Calculated properties

| formula | space group | expt. | method | remark | result |
|---|---|---|---|---|---|
| CsB3O5 (cesium triborate) | P2_12_12_1 | a = 6.18, b = 8.48, c = 9.17 Å (diffraction, on the paper's own axes) | rev-vdW-DF2 | - | a-axis lattice constant 6.202 Å; b 8.524 Å; cell length c 9.179 Å |
| Mn2SiO4 (manganese orthosilicate) | Pnma | a = 10.601 Å (polycrystal, X-ray diffraction, on the paper's own axes) | PBE0 | - | a-axis lattice constant 10.602 Å; b 6.262 Å; cell length c 4.893 Å |
| Tl2Hg3S4 | C2/c | - | PBE+D3 | - | a-axis lattice constant 11.577 Å; b 6.749 Å; cell length c 13.073 Å; unit cell parameter beta 114.74 degrees |
| MnAl2O4 spinel | Fd-3m | a = 8.241 Å (spinel) | B3LYP | - | a-axis lattice constant 8.243 Å |
| ScSI | Pmmn | - | PBE+D3 | - | a-axis lattice constant 3.867 Å; b 5.056 Å; cell length c 8.772 Å |
| Heusler Ni2ZrSn | - | a = 6.276 Å (diffraction) | r2SCANh | - | a-axis lattice constant 6.248 Å |
| PbFeO(BO3) | Pnma | a = 7.009, b = 5.941, c = 8.334 Å (293 K, diffraction, on the paper's own axes) | DFT-PBE | - | a-axis lattice constant 7.068 Å; b 6.015 Å; cell length c 8.591 Å |
| BaGa4Se7 (BGSe) | Pc | a = 7.625, b = 6.511, c = 14.702 Å (X-ray diffraction, on the paper's own axes) | BEEF-vdW | - | a-axis lattice constant 7.822 Å; b 6.714 Å; cell length c 15.126 Å; unit cell parameter beta 120.98 degrees |
| strontium tin selenide (Sr2SnSe5) | P2_12_12 | a = 12.028, b = 16.541, c = 8.611 Å (293 K, diffraction, on the paper's own axes) | RPBE | - | a-axis lattice constant 12.385 Å; b 17.167 Å; cell length c 8.930 Å |
| matlockite-type bismuth oxybromide | - | a = 3.915, c = 8.076 Å (tetragonal) | B3LYP | it relaxed far from the starting structure | a-axis lattice constant 3.957 Å; cell length c 11.711 Å |
| olivine-type Mg2GeSe4 | - | - | r2SCAN+D3 | - | a-axis lattice constant 13.395 Å; b 7.791 Å; cell length c 6.308 Å |
| D022 VPt3 | I4/mmm | a = 3.846, c = 7.796 Å | revPBE+D3 | - | a-axis lattice constant 3.826 Å; cell length c 7.783 Å |
| cadmium chromium selenide spinel | - | a = 10.74 Å (cubic spinel, 300 K, X-ray diffraction) | DFT (LDA) | - | a-axis lattice constant 10.553 Å |
| double perovskite barium gadolinium niobate | I4/m | a = 5.999, c = 8.52 Å (diffraction) | DFT-PBE | - | a-axis lattice constant 6.023 Å; cell length c 8.610 Å |
| europium indium phosphide (Eu3In2P4) | Pnnm | a = 6.699, b = 16.097, c = 4.271 Å (90 K, diffraction, on the paper's own axes) | AM05 | - | a-axis lattice constant 6.404 Å; b 15.731 Å; cell length c 4.242 Å |
| Mn2O3 (manganese(III) oxide) | Pbca | a = 9.408, b = 9.449, c = 9.374 Å (2 K, neutron powder diffraction, on the paper's own axes) | B3LYP | - | a-axis lattice constant 9.493 Å; b 9.541 Å; cell length c 9.446 Å |